Within r2SCAN, ordered Ta0.5Nb0.5Co3 [Fm-3m, No. 225] (biaxially strained by +3% in the (110) plane) is found to have a λe-ph of 0.195 and an electronic mean free path ℓ at room temperature of 11.03 nm. Within PET-OMat-S (machine-learned potential), HfZrCSb [P6_3mc, No. 186] is found to have a bulk elastic modulus of 137 GPa. Sn3C [R-3m, No. 166] was studied in BEEF-vdW (remark: doubtful), where its mean Fermi velocity ⟨vF⟩ equals 8.955 10⁵ m/s. Within r²SCAN+rVV10, CaNiF6 [R-3, No. 148] (uniaxial strain ε = +4.5% along [1-100]) is found to have a computed minimum direct band gap of 2.296 eV. Cu2YGaSe4 [I-42m, No. 121] was studied in HSE06 (remark: doubtful), where its directionally averaged hole effective mass (harmonic mean) equals 0.648 m_0. Within WC, Ta3W2Ni [P4/mmm, No. 123] is found to have a DOS within ~0.2 eV of EF of 1.067 states/eV per atom. SrRu2O6 [P-31m] (+1.6% biaxial strain in the (10-10) plane) was studied in HISS (remark: doubtful: the cells may differ in a second way, such as a distortion that only some of them made, so their differences needn't come from the stated change), where its energy difference ΔE with respect to the unstrained lattice equals -52.26 meV per atom and its mean biaxial stress (tension positive) equals 0.335 GPa. Ti3TaAl4 [C2, No. 5] was studied in MACE-MPA-0 (machine-learned potential) (remark: without LO-TO splitting), where its maximum zone-center phonon frequency (no LO-TO splitting) equals 324 cm⁻¹. Within LDA, ScZr3N [Pm-3m, No. 221] is found to have a DOS within ~0.2 eV of EF of 0.901 states/eV per atom. Within PBEsol, InSnSb [P6_3mc, No. 186] (uniaxial strain ε = -2.4% along [0001]) is found to have an energy difference ΔE with respect to the unstrained lattice of 1.624 meV per atom and a uniaxial normal stress (compression negative) of -0.807 GPa. Within TASK, Na2Mg2PSb [P4mm, No. 99] is found to have a computed minimum direct band gap of 2.397 eV. Within r2SCAN, Zn2SiO4 phase III ((010) in-plane biaxial strain of +1%, no out-of-plane cell relaxation) is found to have a static relative permittivity of 6.5. Experiment gives unstrained Zn2SiO4 (willemite) a static permittivity of 6.6 (ceramic, millimeter-wave frequency). Within PET-OMAD-S (machine-learned potential), GaAs [P6_3/mmc, No. 194] is found to have a polycrystalline shear modulus in the Voigt-Reuss-Hill approximation of 11.48 GPa, a Hill Young's modulus EH of 32.79 GPa, an energy difference ΔE with respect to the zincblende phase of 287.6 meV per atom, a Poisson's ratio νH in the Hill approximation of 0.428, a polycrystalline longitudinal sound velocity of 3.797 km s⁻¹ and a S-wave velocity of the polycrystalline material of 1.347 km s⁻¹. Experiment gives GaAs (F-43m) a shear modulus of 46.6 GPa, a Young's modulus of 123 GPa, a Poisson's ratio of 0.23, a longitudinal speed of sound of 5150 m/s, or 5.15 km/s and a transverse speed of sound of 3.35 km/s (300 K). Rb2TeI6 [Fm-3m] was studied in PBEsol, where its mean clamped-ion dielectric constant equals 5.995, its direction-averaged n(0) equals 2.448 and its Δn (ne − no) equals 0.000. PbZn3S4 [P-43m, No. 215] was studied in r2SCAN, where its me* equals 0.34 m_0. Within r²SCAN+D3(BJ), FrKCl2 [R-3m] is found to have an E_form of -2.25 eV/atom. PbVO2H [P4/mmm] (on the lattice of BaVO2H) was studied in r2SCAN (remark: without LO-TO splitting), where its maximum zone-center phonon frequency (no LO-TO splitting) equals 939 cm⁻¹. Within rVV10, Na2CaSnSTe3 [Cm, No. 8] (biaxially strained by +1% in the (100) plane) is found to have a computed minimum direct band gap of 0.942 eV. Within TPSS, Rh3In4 [Cmmm, No. 65] is found to have a DOS within ~0.2 eV of EF of 0.479 states/eV per atom. Within LDA, NbCu2Al3 [P4/mmm, No. 123] (at the lattice parameters of NbPd2Al3) is found to have a DOS within ~0.2 eV of EF of 0.418 states/eV per atom. Within evGW0@PBEsol, Cd3HgBe2Te6 [P3m1, No. 156] is found to have a computed bandgap energy of 1.23 eV. Within optB88-vdW, SnSi6C2Ge5 [R3m, No. 160] is found to have a DOS within ~0.4 eV of EF of 0.072 states/eV per atom. Within PBEsol, NbPt3Zn2 [P4/mmm] is found to have a DOS within ~0.4 eV of EF of 0.374 states/eV per atom and a maximum phonon frequency at Γ (simulation cell) of 242.9 cm⁻¹. YNbO4 [I4_1/amd, No. 141] ([100]–[001] shear strain: +3%) was studied in rev-vdW-DF2, where its computed minimum direct band gap equals 4.106 eV. In the lab, unstrained YNbO4 (C2/c) shows a band gap of 4.1 eV (powder, absorption edge and luminescence excitation).